Formula	Space group	System	Method	Remark	Result	experiment
Zr2ScN3	I4/mmm, #139	-	r²SCAN	-	ω_log (r2SCAN) 35.0 meV; intrinsic London penetration depth calculated with r²SCAN 35 nm; ξ0 (clean limit, r2SCAN) 203 nm; spread of SC gap Δ(k) over the FS, r2SCAN 76 %; λep⟨(ħω)²⟩ with the r²SCAN functional 1016 meV²	-
CaI2	P-3m1, #164	-	HSE06+D3	-	calculated direct band gap 5.24 eV; calculated band-gap energy (incl. SOC) 4.06 eV; volumetric mass density 4.27 g cm⁻³; E_hull (compound itself excluded from the hull) -694 meV atom⁻¹	band gap 6.0 eV, density 3.96 g/cm³ (288 to 298 K)
chalcopyrite MgSiAs2	-	-	HSE06	-	calculated direct band gap 1.82 eV; volumetric mass density 3.59 g cm⁻³; E_hull (compound itself excluded from the hull) -13 meV atom⁻¹	band gap 1.83 eV
Al3Ti4	P6/mmm, #191	-	r²SCAN	-	volumetric mass density 4.00 g cm⁻³; E_hull (compound itself excluded from the hull) 5 meV atom⁻¹; crystal binding energy relative to isolated atoms 4.61 eV atom⁻¹; DOS(EF) 0.51 per eV per atom	-
CdSb-type ZnSb	-	(100) slab	r²SCAN	-	surface formation energy 0.42 J/m^2	-
HgZnSn2As4	I-4	-	r2SCAN+rVV10	-	ΔHf -0.14 eV atom⁻¹	-
Lu3Se2S2	C2/m, #12	(31-1) slab	r2SCAN+rVV10	-	work function φ 3.09 eV	-
AlLiSe2	Pna2_1, #33	(110) slab	r²SCAN	-	surface formation energy 0.53 J/m^2	-
1T-SiTe2	-	(0001) slab	r2SCAN+rVV10	-	work function φ 5.06 eV	-
TaNaN2	R-3m, #166	-	r²SCAN	-	net magnetization 0.00 μB/atom	-
Al2ZnGeN4	I-42m, #121	-	r²SCAN	-	κL along a at 300 K (BTE, r2SCAN) 82.09 W m⁻¹ K⁻¹; κL along b at 300 K (r2SCAN, phonon BTE) 82.09 W m⁻¹ K⁻¹; phonon thermal conductivity along the c axis at 300 K from r2SCAN Boltzmann transport calculations 73.65 W m⁻¹ K⁻¹; phonon mean free path at 50% cumulative lattice thermal conductivity at 300 K (BTE, r2SCAN) 334.7 nm; lattice contribution to the thermal conductivity at 300 K (directional average, single isotope per element, r2SCAN + BTE) 86.87 W m⁻¹ K⁻¹; fractional four-phonon contribution to the inverse lifetime of heat-carrying phonons at 300 K from Boltzmann transport theory at the r2SCAN level 2.5 %	-
SrLaZnRuO6	Pc	(10-2) surface	r²SCAN	may be polar	surface formation energy 1.30 J/m^2	-
Ni4Ca3As4	Immm, #71	-	r²SCAN	-	avg. imaginary dielectric constant from band-to-band transitions (800–2500 nm) 20.4; volume-normalized absorption cross-section of a small spherical particle in water, averaged over λ = 700–1350 nm 8.1 μm² per μm³; volume-normalized absorption cross-section of a small spherical particle in water, averaged over λ = 400–700 nm 25.4 μm² per μm³	-
Cu2S	P4_32_12, #96	(103) slab	r²SCAN	-	surface formation energy 0.46 J/m^2	-
D019 Al3Y	P6_3/mmc, #194	(10-11) slab	r²SCAN	-	surface formation energy 1.38 J/m^2	-
HfSc	P-3m1, #164	spin polarisation off	r²SCAN	-	volume per atom 23.4 Å³/atom	-
Sc2N	Fd-3m, #227	-	r2SCAN+rVV10	-	K0 114 GPa	-
AlCu5Pd4	P-1, #2	-	r²SCAN	-	net magnetization 0.00 μB/atom	-
AlLa3Br3	Pm-3m, #221	-	r²SCAN	-	ΔHf -1.52 eV atom⁻¹	-
Ho5S7	C2/m, #12	-	r²SCAN	4f levels left out	calculated energy band gap 0.00 eV	-
TaCu3Te2S2	Cmm2, #35	-	HSE06	-	calculated direct band gap 2.58 eV; volumetric mass density 5.86 g cm⁻³; E_hull (compound itself excluded from the hull) 2 meV atom⁻¹	-
Al12CaO19	P6_3/mmc, #194	-	r2SCAN0	without LO-TO splitting	maximum zone-center phonon frequency (no LO-TO splitting) 920 1/cm	-
La4CaSi3O13	P-3, #147	-	r²SCAN	-	volumetric mass density 5.10 g cm⁻³; E_hull (compound itself excluded from the hull) -41 meV atom⁻¹; crystal binding energy relative to isolated atoms 6.84 eV atom⁻¹	-
rock-salt ScSe	-	spin-orbit: if heavy	r2SCAN with the coupling to phonons	-	Sommerfeld constant from r2SCAN with any spin-orbit coupling correction included 6.94 mJ/(mol K²)	-